Rb₂K₃AgO₂Te (Pmm2, #25), (100) plane strained biaxially by +3%, remaining dimensions unchanged | DFT (PBEsol) (remark: without LO-TO splitting) | highest phonon wavenumber at q = 0 (without LO–TO splitting) 507 cm^-1
Cu5Si (Cmmm) | DFT (PBEsol) (remark: without LO-TO splitting) | highest phonon wavenumber at q = 0 (without LO–TO splitting) 282 cm^-1
In₂Al₄P₃Sb₃ (P3m1, #156), biaxial ε∥ = -1%, (112̄0) plane | r2SCAN meta-GGA (remark: without LO-TO splitting) | highest phonon wavenumber at q = 0 (without LO–TO splitting) 451 cm^-1
AgAuS₂ (C2/m, #12), +2% [100] uniaxial strain, lateral dimensions fixed | HSE06+D3(BJ) (remark: without LO-TO splitting) | highest phonon wavenumber at q = 0 (without LO–TO splitting) 351 cm^-1
KInO₂ (R3̄m, #166), at the lattice parameters of KLuO₂ | B3LYP (remark: without LO-TO splitting) | highest phonon wavenumber at q = 0 (without LO–TO splitting) 454 cm^-1
CaB2TiO6 (R-3c), on the lattice of CaB2HfO6 | HSE06 hybrid DFT (remark: without LO-TO splitting) | highest phonon wavenumber at q = 0 (without LO–TO splitting) 1201 cm^-1
AgInTe₂ (I4̄2d, #122), biaxial ε∥ = -0.8%, (100) plane | r2SCAN meta-GGA (remark: without LO-TO splitting) | highest phonon wavenumber at q = 0 (without LO–TO splitting) 165 cm^-1; vs experiment: unstrained AgInTe2 (I-42d): highest zone-centre phonon 168 cm⁻¹ (far-infrared reflectivity)
Ra₂SrHf₂O₇ (I4/mmm, #139) | HSE06 hybrid DFT (remark: without LO-TO splitting) | highest phonon wavenumber at q = 0 (without LO–TO splitting) 746 cm^-1
GdCuO₂ (P6₃/mmc, #194), at a pressure of 4.5 GPa | rigid-ion Morse (force field) (remark: doubtful: it relaxed to a cell whose proportions differ from the given one's by over 8%; without LO-TO splitting) | highest phonon wavenumber at q = 0 (without LO–TO splitting) 831 cm^-1
Mg3Sr (Fm-3m) | r2SCAN meta-GGA (remark: without LO-TO splitting) | highest phonon wavenumber at q = 0 (without LO–TO splitting) 206 cm^-1
Ti₂AuAgAl₂ (P6̄m2, #187) | PET-OMAD-S (machine-learned potential) (remark: without LO-TO splitting) | highest phonon wavenumber at q = 0 (without LO–TO splitting) 319 cm^-1
SiO₂ (Cc, #9), (010) plane strained biaxially by +1.6%, remaining dimensions unchanged | r2SCAN meta-GGA (remark: without LO-TO splitting) | highest phonon wavenumber at q = 0 (without LO–TO splitting) 1248 cm^-1; vs experiment: unstrained SiO2 (P42/mnm): highest zone-centre phonon 966.2 cm⁻¹ (Raman)
PbRhCl₆ (R3̄m, #166) | r2SCAN meta-GGA (remark: without LO-TO splitting) | highest phonon wavenumber at q = 0 (without LO–TO splitting) 321 cm^-1
Ru3RhSn8 (P422), +2% biaxial strain in the (100) plane, other dimensions held | r2SCAN meta-GGA (remark: without LO-TO splitting) | highest phonon wavenumber at q = 0 (without LO–TO splitting) 209 cm^-1
YCuP (P6̄m2, #187) | SevenNet-0 (machine-learned potential) (remark: without LO-TO splitting) | highest phonon wavenumber at q = 0 (without LO–TO splitting) 261 cm^-1
ordered Ge₁.₅Sn₁.₅C (Pmm2, #25) | PET-OMat-S (machine-learned potential) (remark: without LO-TO splitting) | highest phonon wavenumber at q = 0 (without LO–TO splitting) 666 cm^-1
HfSn₃S₃Se₅ (P3m1, #156) | rVV10 (remark: without LO-TO splitting) | highest phonon wavenumber at q = 0 (without LO–TO splitting) 297 cm^-1
wurtzite BeO (P6₃mc, #186), biaxial ε∥ = +2%, (101̄0) plane | r2SCAN meta-GGA (remark: without LO-TO splitting) | highest phonon wavenumber at q = 0 (without LO–TO splitting) 877 cm^-1; vs experiment: unstrained BeO (bromellite, P63mc): highest zone-centre phonon 1097 cm⁻¹ (Raman)
In₂SnS (I4̄2d, #122) | DFT (PBEsol) (remark: without LO-TO splitting) | highest phonon wavenumber at q = 0 (without LO–TO splitting) 227 cm^-1
ordered BaS₀.₂₅Se₀.₇₅ (P4/mmm, #123) | PET-OMat-S (machine-learned potential) (remark: without LO-TO splitting) | highest phonon wavenumber at q = 0 (without LO–TO splitting) 188 cm^-1
LaSc2Cu (P4mm), on the lattice of LaY2Cu | SevenNet-l3i5 (machine-learned potential) (remark: without LO-TO splitting) | highest phonon wavenumber at q = 0 (without LO–TO splitting) 171 cm^-1
Cd₂Mg₅O₇ (R3m, #160) | MACE-MPA-0+D3(BJ) (machine-learned potential) (remark: without LO-TO splitting) | highest phonon wavenumber at q = 0 (without LO–TO splitting) 611 cm^-1
ordered In₀.₅Al₀.₅Si (P4/mmm, #123) | r2SCAN meta-GGA (remark: without LO-TO splitting) | highest phonon wavenumber at q = 0 (without LO–TO splitting) 338 cm^-1
SnAs3 (Pmm2) | HSE06 hybrid DFT (remark: without LO-TO splitting) | highest phonon wavenumber at q = 0 (without LO–TO splitting) 236 cm^-1